formula; symmetry; system; theory; remark; result; experiment
orthorhombic CuIrRuNb; Pmmm; -; optB88-vdW; -; enthalpy of formation -0.2 eV per atom; -
In6N5As; P31m; -1.6% uniaxial strain along [11-20]; GGA-PBEsol; -; "strain energy per atom 1.740 meV/atom; uniaxial stress (tension positive) -1.981 GPa"; -
Cu4AgAl5; P4/mmm; +2.4% uniaxial strain along [110], other dimensions held; r²SCAN; -; average distance from each atom to its closest neighbor 2.602 Å; -
MnFe2PdNi2; Pmmm; -; r²SCAN; -; net spin moment 0.0 μ_B/atom; -
tetragonal Al4CuCo2; I4/mmm; -; GGA-PBEsol; without LO-TO splitting; highest optical phonon frequency at Γ 318 cm-1; -
tetragonal Pd8MoV; P4/m; -; HSEsol; -; computed band gap Eg 0.0 eV; -
orthorhombic Ag2GeSTe2; Cmc21; -; GGA-PBEsol; -; mean atomic volume 27 A^3/atom; -
triclinic C6H11NO5; P1; -; HSE06+BSE; -; "electron–hole binding energy of the lowest direct excitonic state 3.376 eV; EX (lowest bright state) 5.893 eV; n(589 nm) with excitonic effects 1.621"; -
monoclinic HgAg4Ge2S7; Cc; -; GGA-PBEsol; -; computed band gap Eg 0.5 eV; -
monoclinic Nb2Zr2Ge3; C2/m; -; r²SCAN; -; "lattice constant a 10.66 Å; unit-cell parameter b 3.679 Å; length of lattice vector c 7.158 Å; ρ_calc 7.525 g/cm^3; average distance from each atom to its closest neighbor 2.695 Å; lattice parameter β (conventional cell) 112.8 deg"; -
chalcopyrite CdSiAs2; -; P = 2 GPa; PBEsol0; -; computed minimum direct band gap 2.204 eV; CdSiAs2 (chalcopyrite, I-42d) at ambient pressure: band gap 1.55 eV
hexagonal Ni5Fe; P-62m; -; PBEsol+DMFT; -; computed band gap Eg 0.0 eV; -
cubic GaLiK2F6; Fm-3m; P = 2.5 GPa; vdW-DF3-opt2; -; computed band gap Eg 6.5 eV; -
hexagonal PdS; P63/mmc; (0001) plane strained biaxially by -2%; r²SCAN; -; lowest q = 0 optical phonon frequency ν_opt (minus sign if imaginary) 96.56 cm-1; -
CuAl3In2Se8; P-4; -; GGA-PBEsol; -; "lowest q = 0 optical phonon frequency ν_opt (minus sign if imaginary) 48.04 cm-1; optical absorption threshold at 10 per micron 2.266 eV; R(589 nm) 27.71 %; refractive index at 589 nm 3.164; optical extinction coefficient at a wavelength of 589 nm 0.411; refractive index at 193 nm 1.938"; -
orthorhombic Cu3SrO4; Cmmm; -; r²SCAN+rVV10; -; enthalpy of formation -1.4 eV per atom; -
orthorhombic CuNiCoAl; Pmmm; -; HSEsol; -; computed band gap Eg 0.0 eV; -
Ta2Sn3Te10; P-3m1; +1% biaxial strain in the (0001) plane; r²SCAN+D3(BJ); -; strain along the (0001) plane normal -0.725 %; -
tetragonal TaCs2Cl4I2; I4/mmm; -; PET-MAD-S 1.6 (machine-learned potential); -; "C44 8.82 GPa; ν_VRH 0.249; polycrystalline longitudinal sound velocity 2.154 km s⁻¹; vt (polycrystal) 1.246 km s⁻¹; θD^el 125.3 K"; -
RuCo4NiTi2; R-3m; -; GGA-PBEsol; -; enthalpy of formation -0.1 eV per atom; -
hexagonal Gd2O3; P-3m1; (11-20) plane strained biaxially by +1.6%; PBEsol+SOC; -; net spin moment 2.8 μ_B/atom; -
tetragonal MnSrGe; P4/nmm; -; PBEsol+SOC; -; "density of electronic states g(E) within roughly 0.2 eV on either side of the Fermi level 0.653 states/eV per atom; highest spin moment of any atom 2.294 μB; largest magnitude of the atomic orbital moment μL 0.025 μB"; ordered moment 3.29 μB (powder, for Mn, neutron diffraction)
triclinic C6H12N2Te4; P-1; -; rMGGAC; -; "optical absorption threshold at 10 per micron 2.134 eV; R(589 nm) 22.14 %; refractive index at 589 nm 2.696; optical extinction coefficient at a wavelength of 589 nm 0.436; refractive index at 193 nm 1.887; optical extinction coefficient at a wavelength of 193 nm 1.329"; -
tetragonal AgMo4; I4/m; -; r²SCAN; -; mean atomic volume 16 A^3/atom; -
cubic In6Zr; Fm-3m; -; WC; -; density of electronic states g(E) within roughly 0.2 eV on either side of the Fermi level 0.524 states/eV per atom; -
Nb7Ni; R-3m; -1% uniaxial strain along [11-20]; r²SCAN; -; mean atomic volume 17 A^3/atom; -
MgGa2O4; Cmce; -; GGA-PBEsol; doubtful; harmonic mean of the directional hole effective masses 1.849 m_0; -
ScAg3; P4/nmm; -; r²SCAN; -; mean atomic volume 19 A^3/atom; -
monoclinic HfPbCs2Se4; P2/m; -; GGA-PBEsol; -; mean atomic volume 31 A^3/atom; -
GaVO4; Cmcm; +1.5% uniaxial strain along [100]; PET-OMat-S+D3(BJ) (machine-learned potential); -; mean atomic volume 12 A^3/atom; -
isoferroplatinum (Pt3Fe); -; (001) plane strained biaxially by -0.8%; SCAN+rVV10; not the ground state; net spin moment 1.1 μ_B/atom; unstrained Pt3Fe (disordered fcc, Fm-3m): saturation moment per atom 1 μB (disordered by cold working, low temperature)
orthorhombic BiAl2IrO8; Cmmm; -; GGA-PBEsol; doubtful; enthalpy of formation -1.8 eV per atom; -